First-principles data

Task: estimate the r2SCAN meta-GGA result for Cu₂Ni₃O₅ (copper nickel oxide) [C2/m].
Answer: largest atomic moment 1.54 μB, magnetisation 0.00 T and lead of parallel spins over the best other order -29 meV per magnetic atom

Task: estimate the r2SCAN, of the electrons alone result for Ra7SrO8 [P4/mmm].
Answer: refractive index 1.983 and birefringence 0.002

Task: estimate the r2SCAN meta-GGA result for RbAgBr₃ (rubidium silver bromide) [P2₁/c].
Answer: largest atomic moment 0.27 μB, magnetisation 0.00 T and lead of parallel spins over the best other order -24 meV per magnetic atom

Task: estimate the r2SCAN meta-GGA result for Ca2Mn5In3 [I4/mmm] (remark: the magnetic order is undecided).
Answer: largest atomic moment 4.06 μB, magnetisation 0.63 T, size of the spin polarisation at Fermi level 46 % and lead of parallel spins over the best other order -116.1 meV per magnetic atom

Q: What does r2SCAN+rVV10 give for Cs2CdIBr3 [Cc]?
A: The volume is 42.2 Å³/atom.

Task: estimate the r2SCAN+D4 result for (PHF2)(PF3) [P1].
Answer: energy of formation -2.01 eV/atom

Q: What does PBE+D3 give for (C₃N₃Cl₃)(Cl₂)₃ [R3]?
A: The calculated least direct gap is 2.86 eV.

Q: What does r2SCAN+U with independent particles and HSE06's gap, at long wavelengths give for tetragonal spinel MgMn₂O₄ (gap: HSE06, wavelength: 589, thickness: 500)?
A: The long-wave refractive index by independent particles is 2.01 and the long-wave birefringence by independent particles is 0.287.

Q: What does r2SCAN meta-GGA give for Zr₅Sn₃Sb (zirconium tin antimonide) [Cmcm]?
A: The density is 7.76 g/cm³, the energy above competing phases is -7 meV/atom, the cohesive energy is 5.24 eV/atom and the states at Fermi level is 0.39 per eV per atom.

Task: estimate the G0W0 from r2SCAN result for KScP2O7 [P312] (start: r²SCAN).
Answer: least direct gap by G0W0 from r2SCAN 9.17 eV and excess of the least direct gap over the band gap by G0W0 from r2SCAN 0.32 eV

Q: What does r2SCAN meta-GGA give for La₂NbSiN₅ [Ima2]?
A: The calculated band gap is 1.37 eV.

Task: estimate the DFT (PBE) result for LiNiGe (lithium nickel germanide) [P4/nmm] (spin polarization neglected).
Answer: volume 15.4 Å³/atom

Experiment gives HfFe2 (Fd-3m) a net moment of 1.12 μB/atom (at 4.2 K).
Q: What does r2SCAN meta-GGA give for C15 HfFe₂ [Fd3̄m]?
A: The net moment is 1.23 μB/atom.

Task: estimate the r2SCAN+D4 result for BTeOF7 [P-1].
Answer: volume 13.7 Å³/atom

Task: estimate the DFT (PBE) result for Ta₂Nb₄Si₃ (tantalum niobium silicide) [I4/mcm].
Answer: volume 16.4 Å³/atom

Task: estimate the r2SCAN+rVV10 result for glaserite-type K₃LuV₂O₈.
Answer: net moment 0.00 μB/atom